## InP, thin film exposing the (110) face, thickness ~8 Å, N replacing the outermost P atoms
DFT-PBEsol results
ionisation energy: 4.9 eV

## ordered MgBr0.5Cl1.5 (C2/m, no. 12), 2D form, 2 ML
PBEsol+D3(BJ) results
ionisation energy: 8.1 eV

## ordered In0.5Ga0.5S (R3m, no. 160), 2D form, 1 monolayer
DFT (LDA) results
remark: doubtful
ionisation energy: 6.3 eV

## wurtzite CdS, (10-10) surface plane, film thickness 18.2 Å
DFT-PBE results
ionisation energy: 6.0 eV
experimental value: CdS (P63mc): ionisation energy 7.26 eV (photoemission)